Calculations on AsCaMgPSr in Cmc21 (+3.6% biaxial strain in the (100) plane) with r²SCAN yield a mean atomic volume of 27.4 Å³ per atom. Calculations on AuNiPd4Sn4 in Pm with MACE-MPA-0 (machine-learned potential) yield a mean atomic volume of 19.3 Å³ per atom. With N12, we obtain for Sr3C in Cmme (at 1.5 GPa) a mean atomic volume of 32.5 Å³ per atom. With PET-OMat-S (machine-learned potential), we obtain for BIn2N5Sc2 in R3m (at 20 GPa) a mean atomic volume of 10.0 Å³ per atom. With HSE06+D3(BJ), we obtain for NbS2 in R-3m (-3% uniaxial strain along [11-20]) a mean atomic volume of 18.0 Å³ per atom. Calculations on FeNi4Zn3 in P4/mmm (+1% biaxial strain in the (001) plane) with GGA-PBEsol yield a mean atomic volume of 11.4 Å³ per atom. Calculations on rhombohedral InSe (+1.2% biaxial strain in the (10-10) plane) with HSE06+D3 yield a mean atomic volume of 30.7 Å³ per atom. Calculations on MgAu2SnS4 in P-42m with SevenNet-l3i5 (machine-learned potential) yield a mean atomic volume of 24.4 Å³ per atom. Calculations on Cr6In6NP2 in C2/m with r²SCAN yield a mean atomic volume of 18.4 Å³ per atom. With GGA-PBEsol, we obtain for HfGe2 in Cmcm a mean atomic volume of 17.5 Å³ per atom. In experiments on HfGe2 (Cmcm), the volume is 18.03 Å³/atom (diffraction). With r²SCAN, we obtain for AlCdRh4TiZn in P4mm (+2% uniaxial strain along [001]) a mean atomic volume of 14.4 Å³ per atom. Calculations on MgO6Sc2Zr in R3 with SCAN yield a mean atomic volume of 11.6 Å³ per atom. Calculations on Ag2AuGa4Sr in I4/mmm with r²SCAN yield a mean atomic volume of 20.9 Å³ per atom. With vdW-DF3-opt2, we obtain for CsS2Sc in P63/mmc a mean atomic volume of 25.2 Å³ per atom. Calculations on Al5ScTi4 in P4/mmm with PET-OMat-S (machine-learned potential) yield a mean atomic volume of 16.8 Å³ per atom. With GGA-PBEsol, we obtain for Sr2RhMnN in P4/mmm a mean atomic volume of 21.6 Å³ per atom. With EAM (force field), we obtain for Co3CuNi4 in P4/mmm a mean atomic volume of 11.1 Å³ per atom. Calculations on Cu3Pd4Sn2 in C2/m (-1% biaxial strain in the (100) plane) with HISS yield a mean atomic volume of 14.8 Å³ per atom. Calculations on Ga3NiPdPtZr3 in P-62m with GGA-PBEsol yield a mean atomic volume of 16.5 Å³ per atom. With GGA-PBEsol, we obtain for F6K2LaNa in I4/m a mean atomic volume of 17.7 Å³ per atom. With MACE-MPA-0 (machine-learned potential), we obtain for AuCo2InSn4 in P-3m1 a mean atomic volume of 20.9 Å³ per atom. With HSE, we obtain for AgAuCs6S2 in P-6m2 a mean atomic volume of 56.6 Å³ per atom. Calculations on Ag3BiGa2Se6 in C2/m with PET-OMAD-S (machine-learned potential) yield a mean atomic volume of 21.0 Å³ per atom. With r²SCAN, we obtain for MoO8SiY2 in I-4 a mean atomic volume of 11.6 Å³ per atom.